PbRaLi2Se4 (space group I-42m, no. 121) | r2SCAN | density: 5.458 g/cm³ | mean distance to the nearest neighbour: 2.738 Å | lattice constant a: 7.248 Å | lattice constant c: 8.839 Å | mean distance from the Pb site to its 4 nearest neighbours: 2.632 Å
Pb7Se2Te5 (space group C2/m, no. 12) | AM05 (remark: doubtful) | mean electron effective mass: 0.13 m_e
CuCsSe (space group Cmcm, no. 63), +2.4% uniaxial strain along [100] | PBEsol | static dielectric constant: 8.2
Pb3Zn3Se5Te (space group P3m1) | HSE06 | formation energy: -0.55 eV/atom
RbMgZnBO3Br2 (space group R3) | SevenNet-l3i5 (machine-learned potential) | elastic constant C44: 5.42 GPa | Poisson's ratio (Hill average): 0.299 | longitudinal speed of sound in a polycrystal: 3.548 km/s | transverse speed of sound in a polycrystal: 1.899 km/s | elastic Debye temperature: 216.4 K
AlB3P2Sb2 (space group Cmm2, no. 35) | PET-MAD-S 1.6 (machine-learned potential) | elastic Debye temperature: 501.1 K
CuBiS2 (space group Pnma), at 3 GPa | PBEsol | computed smallest direct gap: 0.733 eV; vs experiment: CuBiS2 (Pnma) at ambient pressure: band gap = 1.65 eV
GaAl4N5 (space group Immm, no. 71), -3.6% biaxial strain in the (001) plane | r2SCAN | longest distance from Ga to its first shell of neighbours: 2.064 Å | strain normal to the (001) plane: 1.313 %
Hf3SrBaS8 (space group Cm, no. 8) | MACE-MPA-0 (machine-learned potential) | formation energy: -1.76 eV/atom
LaPdGe2Si (space group I4mm), +2% biaxial strain in the (100) plane, other dimensions held | OFR2 (remark: doubtful) | energy relative to the unstrained cell: 9.702 meV/atom
La2SbO2 (space group I4/mmm) | r2SCAN | lattice constant a: 4.053 Å | lattice constant c: 14.06 Å | density: 6.206 g/cm³ | mean distance to the nearest neighbour: 2.629 Å; vs experiment: a = 4.067, c = 13.705 Å (anti-ThCr2Si2 type tetragonal, powder)
In7NAs6 (space group R3m, no. 160) | PBEsol | volume: 26.3 Å³/atom
Al8PtNi3 (space group Pm-3m, no. 221) | SevenNet-0 (machine-learned potential) | transverse speed of sound in a polycrystal: 2.453 km/s | elastic Debye temperature: 329.9 K
Ir2Mo (space group Cmcm, no. 63) | r2SCAN | electron-phonon coupling constant λ: 0.381 | electrons' mean free path at 300 K: 8.225 nm
Zr3MoRu2Si3 (space group Amm2) | optPBE-vdW | volume: 16.4 Å³/atom
AlYF6 (space group Fm-3m, no. 225) | DD-RSH-CAM | computed smallest direct gap: 14.50 eV
TiBiSe2 (space group P-6m2) | HSE06 | spin polarisation near the Fermi level: 32.12 % | largest spin moment on one atom: 0.783 μB
Ti2Si3C5 (space group Imm2, no. 44) | HSE06 | computed smallest direct gap: 1.883 eV
AlCsTe2 (space group I4/mcm, no. 140) | PET-MAD-S 1.6 (machine-learned potential) | formation energy: -1.00 eV/atom
LuBiV2O8 (space group I-4) | r2SCAN | bulk modulus: 152 GPa
Sn2BaS3 (space group I4/mmm, no. 139) | PBEsol | lowest optical phonon at the zone centre (negative if imaginary): -88.19 cm⁻¹
Ge5Si2C (space group Cmm2, no. 35), at 16 GPa | AM05 | computed band gap: 0.00 eV
KAsS2 (space group P-3m1) | HISS | bulk modulus: 52 GPa
RbIF (space group I4/mmm, no. 139) | LDA | computed band gap: 1.15 eV
Pb2SSe (space group I41/amd), at 2 GPa | HSE06 (remark: without LO-TO splitting) | highest zone-center phonon frequency: 185 cm-1
InCu2LaO4 (space group P-3m1, no. 164), +3% biaxial strain in the (0001) plane | r2SCAN+rVV10 | energy relative to the unstrained cell: 13.37 meV/atom | mean in-plane stress, positive in tension: 4.374 GPa
SnCuY3S7 (space group P63, no. 173) | r2SCAN | volume: 21.4 Å³/atom
CuAu2Pt3 (space group P-3m1, no. 164), -1.5% uniaxial strain along [1-100] | SevenNet-l3i5 (machine-learned potential) | volume: 15.8 Å³/atom
Al4FeMn3Y2C2 (space group Fmmm, no. 69) | LDA (remark: doubtful: it includes the strain energy of another functional's geometry) | energy of mixing from YMn2Al2C and YFe2Al2C in the P4/mmm structure: 0.481 meV/atom
CaTiPt2Al (space group I-4m2) | OFR2 | volume: 19.0 Å³/atom
RuMnScSi2 (space group I-4m2, no. 119) | PBEsol (remark: doubtful: it relaxed to a cell whose proportions differ from the given one's by over 8%) | density of states within about 0.4 eV of the Fermi level: 0.531 states/eV per atom | spin polarisation near the Fermi level: -10.87 % | highest zone-centre vibration of the computed cell: 490.8 cm⁻¹ | largest spin moment on one atom: 2.450 μB | energy of mixing from ScMn2Si2 and ScRu2Si2 in the I4/mmm structure: 11.07 meV/atom
PtCaN (space group P42/mmc, no. 131), +4.5% biaxial strain in the (110) plane | optB88-vdW | density of states within about 0.2 eV of the Fermi level: 0.309 states/eV per atom | energy relative to the unstrained cell: 20.63 meV/atom | mean in-plane stress, positive in tension: 4.148 GPa